1. (111)-oriented Y2C2Te surface [Cmcm]: r²SCAN+rVV10 specific surface energy 1.1 J/m2
2. LaZnAsO [P6_3mc]: r2SCAN mass density 6.24 g/cm³, energy above the convex hull of competing phases 73 meV/atom, cohesion energy 4.78 eV/atom
3. NaYOs3Si3 [P4/nmm]: r2SCAN mass density 8.94 g/cm³, energy above the convex hull of competing phases 121 meV/atom, cohesion energy 5.91 eV/atom, total density of states (TDOS) at E_F 0.47 per eV per atom
4. TiTa2AlB4 [P6_3/mmc]: r2SCAN magnetization M 0.0 μ_B/atom
5. CaTh(AsO4)2 [I-4m2]: r2SCAN E_f -2.5 eV/atom
6. CsSe3S3 [C2/c]: r²SCAN+rVV10 mean atomic volume 31 Å³/atom
7. Zr6CoAu2 [P-62m]: r2SCAN E_f -0.3 eV/atom
8. (111)-oriented strontium peroxide surface [C2/c]: r2SCAN specific surface energy 0.7 J/m2
9. V3Cr3C [Fd-3m], hydrogen at an interstitial site: r2SCAN H-induced change in net cell magnetic moment (one atom added) 0.00 μB
10. Y10HfN12 [I4mm]: PBEsol mass density 6.24 g/cm³, energy above the convex hull of competing phases 38 meV/atom, total density of states (TDOS) at E_F 0.12 per eV per atom
11. ordered InAs0.25P0.75 [P-43m]: r²SCAN+rVV10 mass density 4.98 g/cm³, energy above the convex hull of competing phases 4 meV/atom, cohesion energy 3.39 eV/atom
12. Ga3BN4 [Cm]: r2SCAN mass density 5.77 g/cm³, energy above the convex hull of competing phases 271 meV/atom, cohesion energy 4.80 eV/atom
13. Rb4Nb19O49 [Immm]: r2SCAN energy above the convex hull of competing phases 9 meV/atom, total density of states (TDOS) at E_F 0.08 per eV per atom
14. Ti2Pt2PbSn [P-4m2], hydrogen at an interstitial site: r²SCAN+rVV10, against HSE06's band edges donor ionisation energy (E_C − E_D) 0.46 eV, acceptor level above the VBM 0.74 eV, deepest defect transition level, from the nearer of the VBM and CBM 0.46 eV, defect formation energy of interstitial hydrogen in the +1 charge state for E_F at the top of the valence band 0.97 eV
15. (310)-oriented Ir3Si4 surface [Pnma]: r2SCAN specific surface energy 1.5 J/m2
16. IST [P-3m1]: r2SCAN mean atomic volume 29 Å³/atom
17. BaCuSeF [P4/nmm]: HSE06 calculated E_g^dir 2.55 eV; vs lab value: band gap 3.0 eV (optical measurement)
18. CuRhO2 [P63/mmc]: r²SCAN+U magnetization M 0.0 μ_B/atom
19. Ba9Ge3N10 [P6_3/m]: r2SCAN bulk modulus K 49 GPa
20. LiSr4AgAs2Te2 [Pmmn]: DD-RSH-CAM with spin-orbit coupling calculated E_g^dir − E_g (DD-RSH-CAM) 0.02 eV
21. SrLu2Hf4S12 [C2/m]: r²SCAN+rVV10 mass density 5.53 g/cm³, energy above the convex hull of competing phases 20 meV/atom, cohesion energy 5.96 eV/atom
22. GdTa7O19 [P-6c2]: r2SCAN mean atomic volume 12 Å³/atom
23. ScCu4P2 [P4_2/mnm]: r2SCAN mean atomic volume 13 Å³/atom
24. CaSnF6 [P2_1/c]: r²SCAN, averaged at 300 K, over all directions average hole effective mass 34.39 m_0